Simulation summary

| formula | symmetry | case | theory | remark | result | experiment |
|---|---|---|---|---|---|---|
| B2 AlRh | - | - | r2SCAN meta-GGA | - | bulk modulus 215 GPa | - |
| CsTlPtCl3Br3 | R3m | - | r2SCAN meta-GGA | without LO-TO splitting | highest zone-center phonon frequency 314 cm⁻¹ | - |
| wurtzite indium phosphide | P6<sub>3</sub>mc | uniaxial strain ε = +2% along [0001] | GFN1-xTB (tight binding) | - | volume 27.0 Å³ per atom | unstrained InP (F-43m): volume = 25.27 Å³/atom (diffraction) |
| cubic barium titanate | - | uniaxial strain ε = +1% along [001] | GW (G₀W₀@PBE) | - | theoretical smallest direct gap 3.189 eV | unstrained BaTiO3 (Pm-3m): band gap = 3.41 eV (thermal gap from high-temperature equilibrium conductivity (above 600 C), conductivity minimum vs PO2) |
| CdHgSSe | P3m1 | under biaxial strain of +2% in the (0001) plane | Stillinger-Weber (force field) | - | lowest optical phonon at the zone centre (negative if imaginary) 67.39 cm⁻¹ | - |
| antifluorite magnesium plumbide | - | under biaxial strain of -1.5% in the (001) plane | DFT (PBEsol) | - | lowest optical phonon at the zone centre (negative if imaginary) 179.7 cm⁻¹ | - |
| Li2BeSiO4 | Pc | +2.25% uniaxial strain along [010], other dimensions held | optB88-vdW | - | theoretical smallest direct gap 6.116 eV | - |
| SbI<sub>3</sub> (antimony triiodide) | P6<sub>3</sub> | - | HSE06@PBE | - | theoretical smallest direct gap 2.564 eV | SbI3 (R-3): band gap = 2.2 eV |
| MnFeNi<sub>2</sub> | Pmmm | +1.5% biaxial (010) strain at constant perpendicular cell length | DFT (PBEsol) | - | theoretical band gap 0.00 eV | - |
| HfVS<sub>4</sub> | - | nanosheet, uniaxial ΔL/L<sub>0</sub> = -1.6% along the in-plane direction orthogonal to a shortest lattice vector | HSE06 hybrid DFT | - | net magnetic moment 0.17 μB per atom | - |
| rhombohedral Ba<sub>2</sub>BiTaO<sub>6</sub> | - | - | MACE-MPA-0+D3(BJ) (machine-learned potential) | - | energy relative to the Amm2 structure -98.40 meV/atom | - |
| AlN (aluminum nitride) | - | - | HSE06 hybrid DFT | - | theoretical band gap 5.40 eV | band gap = 6.2 eV (wurtzite, 298 K) |
| ordered Hf<sub>0.25</sub>Zr<sub>0.75</sub>O<sub>2</sub> | Cmmm | - | DFT (PBE) | doubtful: it includes the strain energy of another functional's geometry | formation energy -3.41 eV per atom | - |
| Cs2SnI6 | Fm-3m | -1% uniaxial strain along [001] | HSE06 hybrid DFT | - | theoretical band gap 0.71 eV | - |
| ordered Mg<sub>0.8</sub>Zn<sub>0.2</sub>O | R-3m | - | DFT (PBE) | doubtful: it includes the strain energy of another functional's geometry | formation energy -2.38 eV per atom | - |
| Li<sub>2</sub>PbSi | P6<sub>3</sub>/mmc | at 2 GPa | PW91 | - | theoretical band gap 0.00 eV | - |